| Compound | Space group | observed | Theory | Result |
|---|---|---|---|---|
| orthorhombic AsCoO<sub>4</sub> | Imma | - | r²SCAN+U | largest local moment 2.98 μB; J<sub>s</sub> 0.00 T; energy gain of the FM state over the most stable alternative spin configuration -33.1 meV per magnetic atom |
| α-manganese sulfate | - | ordered moment 4.8 μB (for Mn, 4.2 K, neutron powder diffraction) | r²SCAN+U+rVV10 | largest local moment 4.24 μB; J<sub>s</sub> 0.00 T; energy gain of the FM state over the most stable alternative spin configuration -5 meV per magnetic atom |
| RbBaGdH6 | P-6 | - | DFT (r2SCAN) | largest local moment 6.85 μB; J<sub>s</sub> 0.00 T; energy gain of the FM state over the most stable alternative spin configuration -3 meV per magnetic atom |
| monoclinic rubidium manganese oxide (RbMn<sub>3</sub>O<sub>6</sub>) | Cm | - | DFT (r2SCAN) | largest local moment 3.16 μB; J<sub>s</sub> 0.00 T; energy gain of the FM state over the most stable alternative spin configuration -42 meV per magnetic atom |
| hexagonal iron scandium oxide (FeScO<sub>3</sub>) | P6<sub>3</sub>cm | FeScO3 (R3c): ordered moment 3.71 μB (for Fe, 5 K, neutron powder diffraction) | DFT (r2SCAN) | largest local moment 3.68 μB; J<sub>s</sub> 0.00 T; energy gain of the FM state over the most stable alternative spin configuration -267 meV per magnetic atom |
| rhombohedral gadolinium copper sulfide (GdCu<sub>3</sub>S<sub>3</sub>) | R-3 | - | DFT (r2SCAN) | largest local moment 6.95 μB; J<sub>s</sub> 0.00 T; energy gain of the FM state over the most stable alternative spin configuration -2 meV per magnetic atom |
| triclinic BGd<sub>3</sub>O<sub>3</sub>S<sub>3</sub> | P-1 | - | DFT (PBE) | largest local moment 6.85 μB; J<sub>s</sub> 0.00 T; energy gain of the FM state over the most stable alternative spin configuration -3 meV per magnetic atom |
| cubic copper zinc oxide (Cu<sub>2</sub>ZnO<sub>4</sub>) | Fd-3m | - | r²SCAN+rVV10 | largest local moment 1.04 μB; J<sub>s</sub> 0.67 T |